Computed values

## FeNbI6 in P-1
r2SCAN+U results
calculated bandgap energy: 0.00 eV

## ClFeHO in Cmc2<sub>1</sub>, orthorhombic
r²SCAN results
magnetization M: 0.00 μB per atom

## Ca<sub>2</sub>O<sub>8</sub>Zr<sub>3</sub> in Pm, monoclinic, no spin
r²SCAN results
formation energy: -3.58 eV per atom

## copper cobaltite (CuCo<sub>2</sub>O<sub>4</sub>) in I4<sub>1</sub>/amd, tetragonal
r2SCAN+U results
remark: the magnetic order is undecided
magnetization M: 0.00 μB per atom

## nickel dichloride (NiCl<sub>2</sub>) in P6<sub>3</sub>mc, hexagonal
r2SCAN+U results
maximal altermagnetic spin-splitting energy: 0.12 eV
stabilization energy of the best altermagnetic state over the best non-altermagnetic state: 0.2 meV per magnetic atom

## double perovskite Ba2MgWO6 in Fm-3m
r2SCAN+U results
formation energy: -3.00 eV per atom

## Nb<sub>4</sub>Ti in I4/m, tetragonal
r²SCAN results
maximum local magnetic moment: 0.61 μ_B
saturation magnetization: 0.16 T
Fermi-level spin polarization magnitude: 0.0 %
min(E<sub>non</sub>-FM) − E<sub>FM</sub>: 13 meV per magnetic atom

## LaRe<sub>2</sub>Si<sub>2</sub> in I4/mmm, tetragonal
r²SCAN results
V/N: 18.3 A^3/atom
experiment: LaRe2Si2 (Imma): volume = 18.08 Å³/atom (diffraction)

## FNTa in P2<sub>1</sub>/c, monoclinic
r²SCAN results
calculated density: 9.56 g cm⁻³
decomposition energy ΔE<sub>d</sub> (compound minus competing phases): 203 meV per atom
cohesive energy: 6.52 eV per atom

## BrIZn in Pna2<sub>1</sub>, orthorhombic
HSEsol results
V/N: 34.2 A^3/atom

## Cl<sub>6</sub>CrRb<sub>2</sub>Sn in I4/m, tetragonal
r2SCAN+U+rVV10 results
calculated smallest direct band-gap energy E<sub>g</sub>,dir: 1.15 eV

## SrMo2O4 in I41/amd
r2SCAN+U results
V/N: 14.5 A^3/atom